Simulation summary

Experiment gives Mn (P4132) at ambient pressure a band gap of 0 eV (a metal, no gap). With r2SCAN meta-GGA, we obtain for manganese (Mn) (Fm-3m) (under an applied pressure of 6 GPa) a calculated energy band gap of 0.0 eV. Calculations on a nanosheet of WSSe (biaxial strain ε_∥ = +1.6%) with PBE0@PBE yield a calculated energy band gap of 2.8 eV.